First-principles data

Calculations on vanadium replacing La in rhombohedral perovskite LaGaO₃ (1 in 6) with r2SCAN meta-GGA (remark: doubtful) yield a theoretical widest gap near the Fermi level of 1.079 eV. Measurements on undoped LaGaO3 (Pnma) find a band gap of 4.4 eV. With r2SCAN meta-GGA, we obtain for Se_S (next to 2 Cd and 2 Zn) in ordered Cd₀.₅Zn₀.₅S [I4̄m2, no. 119] (1 in 16) a theoretical widest gap near the Fermi level of 1.780 eV and a theoretical gap between filled and empty levels of 1.780 eV.